Q: What does HSE06 give for an iodine-for-sulfur substitution (IS) in a sheet of HfS₂ (hafnium(IV) sulfide) (1 in 24) (remark: doubtful)?
A: The electron affinity is 4.85 eV.

Q: What does LDA give for a (101̄0)-oriented film of CsY (about 8 Å thick, with Rb for the outermost Cs)?
A: The workfunction is 2.50 eV.

Task: estimate the PBEsol+D3(BJ) result for the (11-20) surface of MgZn3O4 (P3m1) (8.1 Å film).
Answer: calculated energy gap 1.64 eV
Experiment gives MgZn3O4 (alloy, P63mc) a band gap of 3.83 eV (film, optical absorption).

Q: What does PET-OMAD-S (machine-learned potential) give for a Ga₄AlAs₅(100) slab (No. 44) (8.1 Å film)?
A: The E_surf is 0.66 J m⁻².

Q: What does revPBE give for a neutral Si vacancy (site 3 of 3) in Ge13Si3 (Cm) (32-atom cell, Ge-rich) (remark: doubtful: it includes the strain energy of another functional's geometry)?
A: The E_form is 1.98 eV.

Task: estimate the r2SCAN result for an arsenic-for-sulfur substitution (AsS) in antifluorite dipotassium monosulfide (1 in 8) (remark: doubtful: it includes the strain energy of another functional's geometry).
Answer: substitution energy 3.19 eV

Task: estimate the PBEsol result for a Cd₂HgS₂Te(112̄0) slab (No. 156) (8.6 Å film).
Answer: VBM depth below vacuum 5.45 eV

Q: What does LDA give for Ti2SiGe (P2/m) (under +1.5% of biaxial strain in the (001) plane (on the ordered crystal's own axes))?
A: The DOS near EF (about ±0.4 eV) is 0.638 states/eV per atom.

Task: estimate the r2SCAN result for V substituting for W in WMoN2 (Pmm2) (1 in 8).
Answer: DOS near EF (about ±0.4 eV) 0.530 states/eV per atom

Q: What does SevenNet-l3i5 (machine-learned potential) give for a (101̄0) slab of ZnO (zinc monoxide) (11.4 Å film)?
A: The E_surf is 0.85 J m⁻².

Task: estimate the PBEsol result for the (0001) surface of beta-Si3N4 (P63/m) (4.4 Å film).
Answer: VBM depth below vacuum 5.88 eV

Task: estimate the LDA result for ZrTiN₂ (No. 166).
Answer: DOS near EF (about ±0.4 eV) 0.361 states/eV per atom